First-principles data

HSE run on Ag2 O2 Pd1 (C2/m) finished: theoretical direct gap E_g^dir = 1.92 eV, theoretical band gap with SOC = 1.57 eV
HSE run on RbPaAs2O6 (R-3) finished: theoretical direct gap E_g^dir = 4.35 eV, theoretical band gap with SOC = 4.19 eV, theoretical lowest direct bandgap including spin-orbit interaction = 4.21 eV
HSE run on Ba2 F6 Hg1 (Immm) finished: theoretical direct gap E_g^dir = 5.10 eV, theoretical band gap with SOC = 4.94 eV, theoretical lowest direct bandgap including spin-orbit interaction = 4.94 eV
GW (G0W0@r2SCAN) run on Bi2 La2 O12 Ti3 (Fmm2) finished: theoretical direct gap E_g^dir = 4.17 eV, quasiparticle residue at the top of the valence band = 0.75, QP renormalization factor Z_CBM = 0.76, theoretical band gap with SOC = 3.97 eV, theoretical lowest direct bandgap including spin-orbit interaction = 4.13 eV
HSE run on Ag2 Rb2 Te4 Th1 (C2/m) finished: theoretical direct gap E_g^dir = 1.19 eV, theoretical band gap with SOC = 1.09 eV, theoretical lowest direct bandgap including spin-orbit interaction = 1.09 eV
r2SCAN+U+rVV10 run on Br6 Cr1 Li1 Rb2 (P-3m1) finished: theoretical direct gap E_g^dir = 2.21 eV
HSE run on NaMgMn2O4 (P-1) finished: theoretical direct gap E_g^dir = 3.22 eV
HSE run on C4H7N3O (P21/c) finished: theoretical direct gap E_g^dir = 6.37 eV, theoretical band gap with SOC = 6.37 eV
HSE run on Cs1 Fe1 Mo2 O8 (P-3) finished: theoretical direct gap E_g^dir = 3.98 eV
HSE run on double perovskite Sr2NiTeO6 (C2/m) finished: theoretical direct gap E_g^dir = 3.82 eV, theoretical band gap with SOC = 3.82 eV [experiment: band gap 3.71 eV (powder, 298 K, diffuse reflectance), band gap 3.97 eV (powder, diffuse reflectance)]
HSE run on K2 O12 Pb1 Te3 (R-3m) finished: theoretical direct gap E_g^dir = 2.44 eV, theoretical band gap with SOC = 2.43 eV, theoretical lowest direct bandgap including spin-orbit interaction = 2.45 eV
HSE run on Br6 Rb2 Tc1 (Fm-3m) finished: theoretical direct gap E_g^dir = 2.59 eV